| Compound | Symmetry | Case | expt. | Theory | Remark | Result |
|---|---|---|---|---|---|---|
| NbWS$_2$Se$_2$ | Cm, monoclinic | - | - | PBEsol | - | density of states within about 0.2 eV of the Fermi level 0.489 states/eV per atom |
| SiC (carborundum) | Cmc2$_1$, orthorhombic | under +2% of biaxial strain in the (11-20) plane | unstrained SiC (hexagonal, P63mc): band gap = 3.0 eV (293 K) | WC | - | calculated widest gap near the Fermi level 1.921 eV; calculated gap between filled and empty levels 1.921 eV |
| Co$_7$Al$_9$ | Pm$\bar{3}$m, cubic | neutral cobalt-on-aluminum antisite (next to 8 Al and 6 Co), 32-atom cell | - | PBEsol | - | mean outward shift of the defect site's first shell of neighbours -0.044 Å; largest shift of a host atom 0.106 Å |
| InGa3S4 | P3m1 | P substituting for S (site 2 of 4), 1 in 16 | - | LDA | doubtful | net spin moment of the cell 0.381 μB; largest spin moment on one atom 0.041 μB |
| Nb$_3$B$_2$ | P4/mbm, tetragonal | - | - | r²SCAN+rVV10 | doubtful: it includes the strain energy of another functional's geometry | formation energy -0.69 eV/atom |
| Mo$_4$Se$_5$S$_3$ | Cm, monoclinic | - | - | r²SCAN+D3(BJ) | - | mean spacing of the layers 6.407 Å |
| TaWMo$_2$P$_4$ | Pmm2, orthorhombic | boron dopant on a phosphorus site (next to 2 Mo and 4 Ta), 25% B | - | PBEsol | - | density of states within about 0.4 eV of the Fermi level 0.398 states/eV per atom |
| BaSrHfTiO$_6$ | Pmmm, orthorhombic | - | - | PBEsol+U | doubtful: it includes the strain energy of another functional's geometry | energy of mixing from BaSrTi2O6 and BaSrHf2O6 in the P4/mmm structure 6.591 meV/atom |
| In4TeSeS2 | P3m1 | neutral Cu_i, under -1.5% of biaxial strain in the (0001) plane (on the ordered crystal's own axes), 32-atom cell | - | PBE+D4 | - | calculated gap between filled and empty levels 0.000 eV |
| GaAl$_2$PAs$_2$ | Cm, monoclinic | neutral copper at an interstitial site, 36-atom cell, from the pure elements | - | r2SCAN | - | formation energy 2.24 eV |
| MoWSe4 | P-6m2 | - | Mo0.5W0.5Se2 (monolayer, P63/mmc): optical gap = 1.65 eV (monolayer, 12 K, photoluminescence) | HSE06@PBE | - | calculated widest gap near the Fermi level 1.361 eV; calculated gap between filled and empty levels 1.361 eV |
| K2TaSbO6 | P4/mmm | N substituting for O (next to 2 Ta), 16.7% N | - | r2SCAN | - | lattice constant a 4.032 Å; lattice constant c 7.938 Å; mean distance from the doped site to its 2 nearest neighbours 2.036 Å; change in volume per atom 2.673 % |
| fluorite calcium difluoride | - | neutral fluorine vacancy, 24-atom cell, F-rich | - | PBEsol | - | formation energy 6.64 eV |
| Na$_2$LiF$_3$ | P$\bar{3}$m1, trigonal | (10$\bar{1}$0) face, 8.2 Å film | - | WC | - | calculated smallest direct gap 5.370 eV |
| orthorhombic palladium monogermanide | - | (001) face, 9.3 Å film | - | r²SCAN+D3(BJ)-ATM | doubtful | density of states within about 0.2 eV of the Fermi level 0.453 states/eV per atom |
| CoAu3 | Pm-3m | - | - | MACE-MPA-0 (machine-learned potential) | not the ground state | formation energy 0.23 eV/atom |
| Sc$_4$InN$_5$ | I4/m, tetragonal | neutral scandium vacancy, 30-atom cell, from the pure elements | - | BLYP | doubtful: it includes the strain energy of another functional's geometry | formation energy 8.62 eV |
| ZrTiSi4 | Amm2 | (010) surface, 3.6 Å film | - | PBE | - | density of states within about 0.2 eV of the Fermi level 0.990 states/eV per atom |
| smithsonite (zinc(II) carbonate) | R$\bar{3}$c, rhombohedral | - | volume = 9.39 Å³/atom (diffraction) | PBEsol+D3(BJ) | - | volume 9.3 Å³/atom |
| MgSiAs$_2$O$_8$ | Amm2, orthorhombic | neutral arsenic vacancy (site 1 of 2), 24-atom cell | - | r2SCAN | - | net spin moment of the cell 3.001 μB; largest spin moment on one atom 0.805 μB |
| Os$_2$P$_2$NCl | Pc, monoclinic | (010) face, 16.8 Å film | - | LDA | - | mean distance to the nearest neighbour 2.062 Å; distance between the film's outermost nuclei 17.46 Å; shortest distance between two atoms 1.699 Å |
| PbCdSeTe | R3m, rhombohedral | arsenic dopant on a selenium site, 1 in 7 | - | LDA | doubtful: it includes the strain energy of another functional's geometry | substitution energy 1.18 eV |
| MgAl$_2$N$_2$ | R$\bar{3}$m, rhombohedral | (11$\bar{2}$0) face, 9.1 Å film | - | PBE | - | electron affinity 3.18 eV |
| FeNiB$_2$ | Pmn2$_1$, orthorhombic | (010) face, 15.6 Å film | - | PBE | doubtful | surface energy 2.39 J/m2 |
| chalcopyrite magnesium silicon diphosphide | - | - | - | PET-OMat-S (machine-learned potential) | - | bulk modulus 70 GPa |
| TaMoSe3Te | P3m1 | I substituting for Te, 1 in 4 | - | PBE+D3(BJ) | - | density of states within about 0.4 eV of the Fermi level 0.315 states/eV per atom |
| InGaAl2O6 | Cm | - | - | SCAN | doubtful: it includes the strain energy of another functional's geometry | formation energy -2.63 eV/atom |
| TaSiC$_2$ | P3m1, trigonal | - | - | r²SCAN+D3(BJ)-ATM | doubtful | density of states within about 0.4 eV of the Fermi level 0.165 states/eV per atom |
| Au (gold) | Fm$\bar{3}$m, cubic | (111) face, 11.8 Å film | work function = 5.31 eV ((111) face) | revPBE | - | work function 4.90 eV |
| TiSn$_3$S$_7$Te | R3m, rhombohedral | - | - | PBE | - | lattice constant a 7.668 Å; lattice constant c 17.49 Å |
| Ga$_3$Al$_2$P$_5$ | R3m, rhombohedral | (11$\bar{2}$0) face, 7.8 Å film | - | PET-OMAD-S (machine-learned potential) | - | surface energy 0.93 J/m2 |
| alpha-trisilicon tetranitride | - | oxygen dopant on a nitrogen site (site 2 of 4), 1 in 16 | - | revPBE | doubtful: it includes the strain energy of another functional's geometry | substitution energy 1.51 eV |